Calculated properties

When CsCdInTe3 (C2/c) is calculated with MS2, the E_f is -0.65 eV per atom.
When ReB2 (P63/mmc) is measured, the Debye temperature is 738 K (polycrystal, 300 K, from elastic constants, resonant ultrasound spectroscopy). When hexagonal ReB2 (P63/mmc) is calculated with B3LYP, the θD is 736 K.
As measured, Sn (Fd-3m) has a bulk modulus of 42.5 GPa (semiconducting form). We ran revPBE+D3 on α-Sn and found that its B0 is 40 GPa.
Measurements on Mg3Al2Si3O12 (Ia-3d) find a shear modulus of 92 GPa (pyrope garnet), a Poisson's ratio of 0.28 (pyrope garnet), a C11 of 296.2 GPa (garnet, Brillouin scattering) and a C12 of 117 GPa (pyrope, garnet, single crystal, 298 K). When pyrope (Mg3Al2Si3O12) is calculated with revPBE, the aggregate shear modulus is 77.9 GPa, the isotropic Young's modulus is 199 GPa, the isotropic Poisson ratio ν is 0.275, the elastic modulus C11 is 253 GPa, the elastic modulus C12 is 94.6 GPa and the elastic modulus C13 is 94.6 GPa.
Measurements on MnCO3 (R-3c) find a bulk modulus of 107 GPa (calcite structure, powder, 300 K, high-pressure energy-dispersive XRD). When rhodochrosite (MnCO3) (#167) is calculated with RPBE, Reuss's bound, as under hydrostatic pressure, the B0 is 80 GPa.
We ran r²SCAN on Pb2NbO2(SeO3)2Cl (P21) and found that its lattice parameter a is 8.656 Å, its unit-cell parameter b is 5.429 Å, its unit-cell parameter c is 10.803 Å and its β angle is 112.31 °.
We ran vdW-DF2 on Cs2ZnGe3S8 (#14) (remark: it relaxed far from the starting structure) and found that its E_f is -0.79 eV per atom.
Measurements on BaZrO3 (Pm-3m) find a formation enthalpy of -1780 kJ/mol (298 K, Barin's thermochemical tables). We ran PBE0 on cubic BaZrO3 (Pm-3m) and found that its E_f is -3.45 eV per atom.
As measured, RuAs2 (Pnnm) has a band gap of 0.8 eV (powder, 300 K, optical reflectance). When marcasite-type RuAs2 (#58) is calculated with B3LYP, the calculated electronic band gap is 1.32 eV.
As measured, NiTiO3 (R-3) has a = 5.03, c = 13.79 Å. When ilmenite-type NiTiO3 is calculated with PBEsol, the lattice parameter a is 5.004 Å and the unit-cell parameter c is 13.559 Å.
As measured, KIO3 (P1) has a static permittivity of 10 (293 K, at 100 kHz). When rhombohedral KIO3 (#160) is calculated with LDA, the low-frequency dielectric constant is 12.0.
When Ca2N (R-3m) is calculated with BEEF-vdW, the E_f is -0.76 eV per atom.